We ran r²SCAN with independent particles and HSE06's gap, where absorption reaches 1 per μm on Be₃Al₂Si₆O₁₈ (P6/mcc) (r²SCAN-relaxed geometry) (remark: by direct transitions alone, 0.92 eV above the indirect gap) and found that its calculated E_g (optical) is 8.15 eV. Measurements on it find a band gap of 8.9 eV (single crystal, 300 K, estimate from VUV reflection and luminescence excitation spectra).
When In₄Te₃ (Pnnm) is calculated with r2SCAN meta-GGA, the E_form is -0.40 eV per atom. Experimentally, it has a formation enthalpy of -235.5 kJ/mol, or -0.3487 eV/atom (powder, 298.15 K, bomb calorimetry of the reaction with Te to InTe).
When ThOS (P4/nmm) is calculated with optB88-vdW, the cell parameter a is 3.981 Å and the c lattice constant is 6.797 Å. As measured, it has a = 3.95, c = 6.74 Å.
We ran optB86b-vdW on filled skutterudite CeFe4P12 (Im-3) and found that its net spin moment is 0.00 μ_B/atom.
We ran revPBE+D3 on L12 LaPd3 (Pm-3m) and found that its volume is 17.7 Å3/atom. Measurements on it find a volume of 18.85 Å³/atom (diffraction).
When 2H-MoSe₂ is calculated with PBE+U, the static dielectric constant is 14.7. In the lab, it shows a static permittivity of 17.8 (2H, in the basal plane, infrared reflectivity).
When rock-salt HfN (Fm-3m) is calculated with rVV10, the polycrystalline shear modulus G is 144 GPa, the E (polycrystalline average) is 364 GPa, the polycrystalline Poisson's ratio ν is 0.269, the elastic stiffness constant C11 is 562 GPa, the elastic stiffness constant C12 is 114 GPa and the elastic stiffness constant C13 is 114 GPa. In the lab, HfN (Fm-3m) shows a shear modulus of 202 GPa (cubic), a Young's modulus of 464 GPa (NaCl type), a Poisson's ratio of 0.25 (cubic), a C11 of 679 GPa (295 K, neutron scattering) and a C12 of 119 GPa (rock salt).
We ran PBE+D3 on Li2GeO3 (Cmc21) (remark: the highest polar mode's) and found that its TO(Γ) frequency is 780 cm⁻¹.
When CrCl₂ (Pnnm) is calculated with vdW-DF3-opt2, the E_form is -1.09 eV per atom. When it is measured, the formation enthalpy is -94.5 kcal/mol (orthorhombic, 298 K).
We ran rev-vdW-DF2 on layered perovskite Sr₂RuO₄ and found that its net spin moment is 0.00 μ_B/atom.
We ran r2SCAN meta-GGA on chalcostibite CuSbS₂ (lattice parameters and atomic positions from r2SCAN+rVV10) and found that its high-frequency dielectric constant is 12.3.
When wurtzite-stannite Cu₂MgSiS₄ is calculated with DFT-LDA, the calculated minimum direct band gap is 1.83 eV. In the lab, it shows a band gap of 3.2 eV (powder, UV/Vis/NIR diffuse reflectance).